First-principles data

Ge3Si2C3 [#6], (100) biaxial strain, ε = +1.6% by GFN1-xTB (tight binding) -> cell volume per atom 15.0 Å^3/atom
AlBNAs [R3m] by PET-MAD-S 1.6 (machine-learned potential) (remark: without LO-TO splitting) -> highest Γ-point phonon frequency 923 cm-1
Sr2TeCl2 [Ibam] by GGA-PBE (remark: doubtful) -> hole eff. mass (directional harmonic avg.) 4.427 mₑ
Ag2H2PCl [#6], (100) biaxial strain, ε = +1% by PBE+D3(BJ) -> lattice parameter a 3.711 Å, unit-cell edge length b 4.633 Å, c lattice constant 6.276 Å, volumetric mass density 4.457 g cm⁻³, nearest-neighbor distance averaged over all atoms 1.681 Å, shortest bond length from Cl to its first coordination sphere 1.396 Å
arsenic, 2D form by HSE (remark: doubtful: this k-mesh is coarse for a metal) -> valence band maximum below the vacuum level 4.42 eV
TiSiC2 [#156] by HSE -> calculated band gap E_g 1.65 eV
Al4P3Sb [#8] by PBE0+D3(BJ)-ATM -> calculated minimum direct band gap 2.030 eV
yttrium orthoaluminate [#155], uniaxially strained by -1.2% along [1-100] by HSE -> calculated band gap E_g 6.01 eV
TaMo [Pm-3m], on the lattice of WMo by GGA-PBE -> bulk elastic modulus 286 GPa
ZrHf3O8 (zirconium hafnium oxide) [#71] by GGA-PBEsol -> formation energy -3.60 eV per atom
Ta2NbSbO10 [#25] by GGA-PBEsol -> hole eff. mass (directional harmonic avg.) 1.859 mₑ
FePI [#31], uniaxially strained by -2% along [010] by PBEsol+U -> strain energy per atom 2.957 meV/atom, uniaxial tensile stress (negative in compression) -2.727 GPa
Be2Ti3FeC [Fd-3m] by GGA-PBE -> cell volume per atom 11.7 Å^3/atom
GeSiC2 [#187], 6 GPa by GLLB-SC -> calculated band gap E_g 2.42 eV
BaPbPdO3 [Imm2], at 2.5 GPa by PET-OMat-S (machine-learned potential) -> cell volume per atom 16.7 Å^3/atom
Pb2NbTiO6 (lead niobium titanium oxide) [#123], uniaxially strained by +3% along [110] by GGA-PBE -> calculated band gap E_g 0.00 eV
ZrMoN2 [P-3m1], +1.5% biaxial strain in the (0001) plane, other dimensions held by GGA-PBE -> strain energy per atom 9.017 meV/atom, average in-plane normal stress (+ tensile, − compressive) 8.310 GPa
ZrMoP2 (zirconium molybdenum phosphide) [#44], uniaxially strained by +1% along [001] by GGA-PBEsol -> lattice parameter a 3.238 Å, unit-cell edge length b 3.394 Å, c lattice constant 11.66 Å, volumetric mass density 6.455 g cm⁻³, nearest-neighbor distance averaged over all atoms 2.494 Å, shortest bond length from P to its first coordination sphere 2.434 Å
Ge3Si3N8 [#5], (001) biaxial strain, ε = +1.5% by GGA-PBEsol -> strain energy per atom 6.689 meV/atom, average in-plane normal stress (+ tensile, − compressive) 6.899 GPa
FeSi-type ruthenium monosilicide [#198] by GW (G0W0 from PBE) (remark: doubtful: the step to a band edge, which was taken from another method's bands, may not hold here) -> calculated minimum direct band gap 0.508 eV [experiment: band gap 0.26 eV (electrical transport)]
PtCoNi2Si4 (platinum cobalt nickel silicide) [#6] by SevenNet-0 (machine-learned potential) (remark: doubtful: it relaxed to a cell whose proportions differ from the given one's by over 8%; without LO-TO splitting) -> highest Γ-point phonon frequency 367 cm-1
FeCo3Te8 [R-3] by GGA-PBE -> net magnetic moment μ 0.18 μB per atom
corundum-type titanium(III) oxide by r²SCAN+rVV10 -> calculated band gap E_g 0.00 eV [experiment: band gap 0.2 eV (corundum, approximate, semiconducting phase below 390 K)]
In3GaP4 [P3m1] by GGA-PBE -> calculated band gap E_g 0.56 eV [experiment: In0.75Ga0.25P (P63mc): band gap 1.6 eV (nanostructure, 10 K, photoluminescence assigned to band-to-band emission)]